DFT results

[r²SCAN] ordered Si0.5Ge0.25Sn0.25 [P-4m2, #115], under uniaxial strain of -3% in the [001] direction (remark: without LO-TO splitting): highest Γ-point phonon frequency = 384 1/cm
[PW91] simple cubic elemental silicon, (111)-plane biaxial strain: +2%, cell clamped out of plane: near-Fermi-level density of states (DOS, window half-width ≈ 0.2 eV) = 0.449 states/eV per atom, mean magnitude of the group velocity on the Fermi surface = 12.78 10⁵ m/s
[GGA-PBE] InAlPSb [Pmm2], +1% biaxial strain in the (001) plane: theoretical band gap = 0.24 eV
[r²SCAN] magnesium metastannate [R32, #155]: theoretical direct band gap = 3.025 eV
[GFN1-xTB (tight binding)] ordered Sn0.75Si0.25 [P3m1, #156], under uniaxial strain of -2.25% in the [0001] direction: average volume per atom = 30.4 A^3/atom
[GGA-PBE] CdIn2HfO6 [P-6m2, #187]: near-Fermi-level density of states (DOS, window half-width ≈ 0.2 eV) = 0.111 states/eV per atom
[PBE0@PBE] HfSnSi2O8 [Immm]: theoretical band gap = 5.18 eV
[SevenNet-0 (machine-learned potential)] trigonal tellurium [P3_121, #152] (remark: doubtful: it relaxed to a cell whose proportions differ from the given one's by over 8%): C11 = 14.31 GPa, C12 = 1.61 GPa, C13 = -1.17 GPa, C33 = -0.11 GPa, C44 = 6.14 GPa [experiment: C11 32.7 GPa (single crystal, 295 K, sound velocity), C12 8.45 GPa (single crystal), C13 24.9 GPa (trigonal, single crystal, constant electric field), C33 70 GPa (trigonal, single crystal), C44 31.4 GPa (trigonal, adiabatic)]
[GGA-PBE] SrTiNi2As2 [R3m, #160], lattice fixed to that of SrTiNi2Sb2: near-Fermi-level density of states (DOS, window half-width ≈ 0.2 eV) = 0.315 states/eV per atom
[GGA-PBEsol] R8 germanium: average volume per atom = 20.5 A^3/atom [experiment: Ge (Fd-3m): volume 22.64 Å³/atom (298 K, diffraction)]
[BLYP] Pb2ZrSnO6 [P4mm, #99]: electron effective mass m* = 0.46 m_e
[GGA-PBEsol] PbSi7C8 [R3m, #160], -1% (0001) biaxial strain: cell length a = 3.119 angstrom, lattice constant c = 62.53 angstrom, density ρ = 4.726 g/cc, average nearest-neighbour interatomic distance = 1.893 angstrom, minimum first-shell distance around Pb = 2.110 angstrom, maximum first-shell Pb–neighbour separation r_max = 2.272 angstrom